DFT results

Ni4FePt3 [No. 139] by EAM (force field) -> volume 12.0 Å³ per atom
Al3P2As [No. 44] by PBE -> volume 21.8 Å³ per atom
LiMg3 [Fm-3m] by AM05 -> volume 21.4 Å³ per atom
B2 MnZn by PET-OMat-S (machine-learned potential) -> volume 13.6 Å³ per atom; vs measured: volume 14.47 Å³/atom (diffraction)
wurtzite CdSe [P63mc] by PET-OMAD-S (machine-learned potential) -> volume 28.2 Å³ per atom; vs measured: volume 28.05 Å³/atom (diffraction)
TiS [No. 187], +2% [0001] uniaxial strain by PET-OMAD-S (machine-learned potential) -> volume 14.4 Å³ per atom; vs measured: unstrained TiS (R-3m): volume 14.86 Å³/atom (diffraction)
Hf4WSi5 [No. 166], pressurized to 9 GPa by r2SCAN -> volume 17.3 Å³ per atom
Li2FeTe2 [No. 115], +0.5% (001) biaxial strain by SevenNet-l3i5 (machine-learned potential) (remark: not the ground state) -> volume 25.8 Å³ per atom
TiTlAlAs2 [No. 115] by PBE -> volume 26.4 Å³ per atom
Y2Mn2AlSb [Amm2] by SevenNet-l3i5 (machine-learned potential) -> volume 21.6 Å³ per atom
NbP [No. 187] by optB88-vdW -> volume 16.3 Å³ per atom
Hg2SeTe [R3m] by optB88-vdW -> volume 33.5 Å³ per atom
ordered Sn0.5Ge0.25Si0.25O2 [No. 10], -2% (001) biaxial strain by r2SCAN+D3(BJ) -> volume 10.0 Å³ per atom
ordered YIn0.5Ga0.5O3 [No. 187], pressurized to 16 GPa by PBEsol -> volume 12.1 Å³ per atom
SnSi5Ge6 [No. 5], -1% (010) biaxial strain by PET-MAD-S 1.6 (machine-learned potential) -> volume 22.2 Å³ per atom
BiCuSeO [No. 129], pressurized to 5 GPa by r2SCAN -> volume 16.5 Å³ per atom
GaAlNP [No. 8], -1% (010) biaxial strain by PBEsol -> volume 14.8 Å³ per atom
W4S5Se3 [P3m1], -1.5% biaxial strain in the (0001) plane by GFN1-xTB (tight binding) -> volume 17.2 Å³ per atom
In2AlAsSb2 [No. 44] by LDA -> volume 29.4 Å³ per atom
In2GaAs3 [No. 44] by MACE-MPA-0 (machine-learned potential) -> volume 27.7 Å³ per atom
LiPdGa2 [No. 225] by r2SCAN -> volume 14.3 Å³ per atom; vs measured: volume 13.87 Å³/atom (diffraction)
InGaNAs [R3m] by PBE -> volume 19.8 Å³ per atom
GaN by PBEsol -> volume 11.4 Å³ per atom; vs measured: volume 11.52 Å³/atom (diffraction)
ordered Ta0.5Nb0.5Al3 [No. 12] by PBEsol -> volume 15.6 Å³ per atom